InAlP2 (P3m1), +2% uniaxial strain along [1-100] by LDA => reciprocal of the direction-averaged inverse hole effective mass 0.241 mₑ
HfZrS3Se (P3m1), -1% uniaxial strain along [0001] by PBE+D3(BJ) => reciprocal of the direction-averaged inverse hole effective mass 0.294 mₑ, strain-induced change in total energy 0.389 meV/atom, uniaxial normal stress (compression negative) -0.479 GPa
Ag2Cs2SiGeO6 (C2) by PBEsol => reciprocal of the direction-averaged inverse hole effective mass 1.149 mₑ
Ba2TiPbO6 (Fm-3m) by PW91 (remark: doubtful) => reciprocal of the direction-averaged inverse hole effective mass 0.958 mₑ
LiO4I (I4_1/a) by PBEsol+D3 (remark: doubtful) => reciprocal of the direction-averaged inverse hole effective mass 4.572 mₑ
2H-tungsten diselenide, (0001) biaxial strain, ε = -3% by rVV10 => reciprocal of the direction-averaged inverse hole effective mass 0.607 mₑ, strain-induced change in total energy 26.80 meV/atom, ⟨σ∥⟩ (tension positive) -6.984 GPa [experiment: WSe2 (1H monolayer, P63/mmc): hole mass = 0.4 m_e (monolayer, doped, scanning SET compressibility)]
CsPbI3 (cesium lead triiodide) (P4/mbm) by PBE => reciprocal of the direction-averaged inverse hole effective mass 0.239 mₑ
BZT (barium zinc tantalate) by r²SCAN (remark: doubtful) => reciprocal of the direction-averaged inverse hole effective mass 1.334 mₑ
Na2PbO2 (sodium plumbite) (P2_12_12_1) by PBEsol => reciprocal of the direction-averaged inverse hole effective mass 1.048 mₑ, Hill-averaged shear modulus GH 20.81 GPa, polycrystalline Young's modulus (Hill) 50.33 GPa, Poisson's ratio (Voigt–Reuss–Hill average) 0.209, polycrystalline longitudinal elastic wave velocity vl 3.157 km s⁻¹
Zr2HfO6 (C2), uniaxial [001] strain of -3% by TPSS (remark: doubtful) => reciprocal of the direction-averaged inverse hole effective mass 1.867 mₑ
Zn4Mg3S2Se5 (R3m) by PBE => reciprocal of the direction-averaged inverse hole effective mass 0.395 mₑ
CrI2 (chromium diiodide), isolated sheet by revPBE (remark: doubtful) => reciprocal of the direction-averaged inverse hole effective mass 0.729 mₑ
Li2TaNbO6 (R3) by PBEsol (remark: doubtful) => reciprocal of the direction-averaged inverse hole effective mass 2.121 mₑ
BeSe (beryllium selenide) (P4_2/mnm) by PBEsol => reciprocal of the direction-averaged inverse hole effective mass 0.515 mₑ
LiAuI4 (P21/c), +1% biaxial strain in the (001) plane by PBE+D3(BJ) (remark: doubtful) => reciprocal of the direction-averaged inverse hole effective mass 0.904 mₑ
AlGaInP3 (Imm2), (001) biaxial strain, ε = +1.5% by LDA => reciprocal of the direction-averaged inverse hole effective mass 0.201 mₑ
wurtzite boron nitride by GLLB-SC => reciprocal of the direction-averaged inverse hole effective mass 1.011 mₑ
B3P2As (I-4m2), under uniaxial strain of +1% in the [100] direction, other dimensions fixed by LDA => reciprocal of the direction-averaged inverse hole effective mass 0.267 mₑ, strain-induced change in total energy 1.379 meV/atom, uniaxial normal stress (compression negative) 3.766 GPa
InAlO3 (R-3) by WC => reciprocal of the direction-averaged inverse hole effective mass 2.144 mₑ
In2GaSb3S9, sheet by PBE => reciprocal of the direction-averaged inverse hole effective mass 0.532 mₑ
SrCaSn2O6 (Fm-3m), at 7.5 GPa by PBE (remark: doubtful) => reciprocal of the direction-averaged inverse hole effective mass 0.986 mₑ
In6GaAlN8 (P3m1), -4.5% uniaxial strain along [0001] by PBE+D4 => reciprocal of the direction-averaged inverse hole effective mass 0.211 mₑ
Zr4HfO10 (R-3m), under 10 GPa pressure by r²SCAN => reciprocal of the direction-averaged inverse hole effective mass 0.713 mₑ
MnBi2GeTe5 (P3m1) by PBEsol => reciprocal of the direction-averaged inverse hole effective mass 0.099 mₑ, largest atomic spin magnetic moment 4.478 μ_B